## trigonal BaGaSnH (P3m1, trigonal)
hybrid DFT (HSE06) results
computed bandgap: 0.87 eV

## CoNiGa2 (P4/mmm), 4 + 4 superlattice
DFT-LDA results
computed bandgap: 0.00 eV

## wurtzite zinc sulfide
hybrid DFT (HSE06) results
computed bandgap: 3.35 eV
experimental value: band gap 3.91 eV (2H, 2 K, gap at Gamma)

## orthorhombic Sc4Ag2MgCu (Amm2, orthorhombic), 1 + 1 superlattice
DFT (r2SCAN) results
computed bandgap: 0.00 eV

## tetragonal Co6AlGa (P4/nmm, tetragonal), 2 + 2 superlattice
MS-PBEl results
computed bandgap: 0.00 eV

## tetragonal Ir4Rh (I4/m, tetragonal)
WC results
computed bandgap: 0.00 eV

## zinc-blende scandium nitride
hybrid DFT (HSE06) results
computed bandgap: 3.64 eV
experimental value: ScN (Fm-3m): band gap 0.9 eV

## rhombohedral NbS2H (R3m, rhombohedral)
DD-r2SCANH results
computed bandgap: 2.43 eV

## hexagonal TiCuAu (P6/mmm, hexagonal), 2 + 2 superlattice
DFT (r2SCAN) results
computed bandgap: 0.00 eV

## tetragonal Nb5RuSi2 (P-4m2, tetragonal)
DFT (r2SCAN) results
computed bandgap: 0.00 eV

## tetragonal CaNiPdGeSi (P4/nmm, tetragonal), 1 + 1 superlattice
HISS results
computed bandgap: 0.00 eV

## monoclinic Ge4SSe3 (Pm, monoclinic)
B3PW91 results
computed bandgap: 2.02 eV
experimental value: GeS0.25Se0.75 (alloy, Pnma): band gap 1.27 eV (nanostructure, diffuse reflectance)

## trigonal YLu (P-3m1, trigonal), 4 + 4 superlattice
WC results
computed bandgap: 0.00 eV

## hexagonal magnesium diboride
N12-SX results
computed bandgap: 0.00 eV
experimental value: band gap 0 eV (a metal, no gap)

## beta-cobalt
DFT (PBEsol) results
computed bandgap: 0.00 eV
experimental value: band gap 0 eV (A1, metallic, no gap)

## orthorhombic BaCaMg4Sb4 (Cmmm, orthorhombic), 1 + 1 superlattice
PBE0 results
computed bandgap: 1.26 eV

## tetragonal LiCa2CuO4 (P4/mmm, tetragonal)
hybrid DFT (HSE06) results
remark: doubtful: two programs disagree under PBEsol
computed bandgap: 1.81 eV

## hexagonal TiAlB4 (P6/mmm, hexagonal), 2 + 2 superlattice
DFT (PBEsol) results
computed bandgap: 0.00 eV

## Pb2Bi2S5, 2D slab
sX-LDA results
computed bandgap: 1.11 eV

## Li2TaNbO4 (P-6m2), 3 + 3 superlattice
DFT (r2SCAN) results
computed bandgap: 1.64 eV

## Ti3Al (Pmmn)
DFT (r2SCAN) results
computed bandgap: 0.00 eV
experimental value: Ti3Al (P63/mmc): band gap 0 eV (metallic, no gap)

## hexagonal LuHBr2 (P6_3/mmc, hexagonal)
HSE06+D3(BJ) results
computed bandgap: 4.66 eV

## trigonal Sr2MnZnO2SeS (P3m1, trigonal), 1 + 1 superlattice
WC results
computed bandgap: 0.85 eV

## MnP-type nickel monosilicide (Pnma, orthorhombic)
HSEsol results
computed bandgap: 0.00 eV
experimental value: band gap 0 eV (a metal, no gap)

## monoclinic Ga6N3P2As (Pm, monoclinic)
hybrid DFT (HSE06) results
remark: doubtful
computed bandgap: 0.38 eV

## orthorhombic Re2S2TeSe (Imm2, orthorhombic), 1 + 1 superlattice
hybrid DFT (HSE06) results
remark: doubtful
computed bandgap: 0.35 eV

## tetragonal HgGeBiSb (P-4, tetragonal), 2 + 2 superlattice
hybrid DFT (HSE06) results
computed bandgap: 0.00 eV

## cubic Fe6SiGe (Pm-3, cubic), 1 + 1 superlattice
hybrid DFT (HSE06) results
computed bandgap: 0.00 eV

## monoclinic K2AlInSb2 (Cm, monoclinic), 1 + 1 superlattice
sX-LDA results
computed bandgap: 0.43 eV

## Sc2TaNbN4 (P3m1), 3 + 3 superlattice
DFT (PBEsol) results
computed bandgap: 0.00 eV

## zeta-phase Ta4C3
r2SCAN+SOC results
computed bandgap: 0.00 eV

## tetragonal Y2TaNbO8 (I-4, tetragonal), 1 + 1 superlattice
MN12-SX results
computed bandgap: 5.83 eV